TiGeO4 (No. 18) | HSE06 hybrid DFT | calculated band gap: 3.80 eV
sulvanite-type copper tantalum selenide (No. 215) | HSE06 hybrid DFT | calculated band gap: 2.53 eV [measured: band gap = 2.35 eV]
Cs2SiI4 (No. 42) | r2SCAN+rVV10 | calculated band gap: 0.74 eV
SnBa2Cs2Se (No. 166) | HSE06 hybrid DFT | calculated band gap: 0.72 eV
KOH (potassium hydroxide) (No. 14) | HSE06 hybrid DFT | calculated band gap: 5.60 eV
HgTl2S2 (No. 12) | HSE06 hybrid DFT | calculated band gap: 1.41 eV
PbBa3S (No. 221) | r2SCAN meta-GGA | calculated band gap: 0.00 eV
LiLa3S4 (Pm-3m) | r2SCAN+rVV10 | calculated band gap: 0.00 eV
HfAlF7 (No. 67) | DD-r2SCANH with spin-orbit coupling | calculated band gap: 12.02 eV
HfCs2Se3 (No. 63) | HSE06 hybrid DFT | calculated band gap: 2.38 eV
Zn3Ge2Te5 (No. 156), start: r²SCAN | GW (G0W0 from r2SCAN) | calculated band gap: 1.61 eV
ThNF (P4/nmm) | an optimally tuned hybrid with spin-orbit coupling | calculated band gap: 4.35 eV [measured: ThNF (R-3m): band gap = 3.0 eV (approximate experimental value)]
Ti2Zr3Sb3Se (No. 193) | r2SCAN meta-GGA | calculated band gap: 0.00 eV
VNaB4 (No. 191) | r2SCAN meta-GGA | calculated band gap: 0.00 eV
K3AgSe2 (R-3c) | HSE06 hybrid DFT | calculated band gap: 2.97 eV
Li3ZnNCl2 (R3m) | HSE06 hybrid DFT | calculated band gap: 1.79 eV
CaSO4 (P6222) | HSE06 hybrid DFT | calculated band gap: 7.60 eV
GaYO3 (No. 161) | r2SCAN meta-GGA | calculated band gap: 4.67 eV
Pb2OBr2 (Ibam) | r2SCAN+rVV10 | calculated band gap: 2.64 eV
KB5C (P4mm) | GW (G0W0 from r2SCAN) | calculated band gap: 2.09 eV
K2Pt (I4/mcm) | r2SCAN meta-GGA | calculated band gap: 0.00 eV
CuC4N3 (Ima2) | HSE06 hybrid DFT | calculated band gap: 4.02 eV
cubic BaSnO3 (Pm-3m), start: r²SCAN | GW (G0W0 from r2SCAN) | calculated band gap: 3.11 eV [measured: band gap = 3.1 eV (perovskite)]
Ta2AlN3 (No. 194) | r2SCAN meta-GGA | calculated band gap: 0.00 eV